Simulation summary

1. Rb3K2Fe3O6 (space group I-42d, #122): DFT-r2SCAN largest spin moment on one atom 3.840 μB
2. Ba3Ru2FeO9 (space group P63/mmc): DFT-r2SCAN largest spin moment on one atom 4.030 μB
3. KV2InF10 (space group Pmma): PBE+U largest spin moment on one atom 1.900 μB
4. spinel zinc thiochromite, -0.5% strain applied along the [001] axis: DFT-PBE largest spin moment on one atom 2.683 μB, energy relative to the unstrained cell 0.118 meV/atom, uniaxial stress, positive in tension -0.441 GPa
5. PbFCl-type samarium oxychloride: DFT-HSE06 largest spin moment on one atom 4.887 μB
6. SbFeO3 (space group R3c, #161), +0.5% equibiaxial strain in (0001): DFT-PBEsol largest spin moment on one atom 3.453 μB, energy relative to the unstrained cell 0.425 meV/atom, mean in-plane stress, positive in tension 1.200 GPa
7. cubic lanthanum cobaltite: AM05 (remark: doubtful) largest spin moment on one atom 1.375 μB
8. CoTi2O4 (space group Fd-3m, #227): DFT-r2SCAN largest spin moment on one atom 2.460 μB
9. Fe2CoNi (space group Pmma, #51): DFT-PBEsol largest spin moment on one atom 2.471 μB
10. CrSBr (chromium sulfide bromide) (space group Pmmn, #59): rSCAN largest spin moment on one atom 2.876 μB [lab value: ordered moment = 3.09 μB (orthorhombic FeOCl-type, for Cr, 1.8 K, neutron powder diffraction)]
11. Cs2V4O9 (space group P4_2/m, #84): PBE+U largest spin moment on one atom 1.070 μB
12. CrMnAs2 (space group Pmc2_1, #26): DFT-PBE largest spin moment on one atom 1.933 μB
13. Mn2SSe (space group R-3m): DFT-r2SCAN largest spin moment on one atom 4.257 μB
14. Rb4Fe2O5 (space group C2/c, #15): PBE+U largest spin moment on one atom 4.110 μB
15. Cr2O3 (space group R-3c), -1% biaxial strain in the (10-10) plane: r2SCAN+rVV10 largest spin moment on one atom 2.786 μB [lab value: unstrained Cr2O3 (R-3c): ordered moment = 2.8 μB (for Cr, 4.2 K)]
16. CsVBr3 (space group P63/mmc), +3% biaxial strain in the (0001) plane: DFT-PBEsol largest spin moment on one atom 2.485 μB, energy relative to the unstrained cell 4.992 meV/atom, mean in-plane stress, positive in tension 0.845 GPa [lab value: unstrained CsVBr3 (CsNiCl3 type, P63/mmc): ordered moment = 1.87 μB (for V, neutron diffraction)]
17. Sc2Ni4Al3C3 (space group Cmcm): DFT-PBE largest spin moment on one atom 0.000 μB
18. FeCoGeSi (space group P2_1, #4), +1% equibiaxial strain in (001): DFT-PBE largest spin moment on one atom 0.793 μB, energy relative to the unstrained cell 2.261 meV/atom, mean in-plane stress, positive in tension 3.053 GPa
19. AgMnSi3O8 (space group Pc, #7): PBE+U largest spin moment on one atom 3.910 μB
20. GaCrO3 (space group R3c, #161), keeping the InCrO3 lattice: DFT-HSE06 largest spin moment on one atom 2.986 μB
21. Co2Ti4Si2Ge3 (space group Ibam): DFT-PBE largest spin moment on one atom 0.000 μB
22. CrNbO4 (space group I-4m2), +3% biaxial strain in the (001) plane: DFT-r2SCAN largest spin moment on one atom 2.863 μB, mean in-plane stress, positive in tension 11.53 GPa
23. Cs3MnCu2F9 (space group P4/mmm, #123): PBE+U largest spin moment on one atom 4.600 μB
24. BaMnSb2 (space group I4/mmm, #139), +1% equibiaxial strain in (001): DFT (LDA) largest spin moment on one atom 3.596 μB [lab value: BaMnSb2 (I4/mmm): ordered moment = 3.95 μB (for Mn, at 4 K, by neutron diffraction, on a single crystal)]